How well do first-principles methods describe C22H12Cl2 (P21/c)?

Volume: calculated: r2SCAN+rVV10 10.13 Å³/atom | measured: 10.46 Å³/atom (293 K, diffraction); 10.48 Å³/atom (110 K, diffraction)